Computed values

cuprous oxide (Cu2O) [Pn-3m] / PET-MAD-S 1.6 (machine-learned potential) / volume: 13 A^3/atom [experiment: volume 12.97 Å³/atom (diffraction)]
GaAlO3 [Cm], -3% biaxial strain in the (010) plane / DFT (PBE) / volume: 10 A^3/atom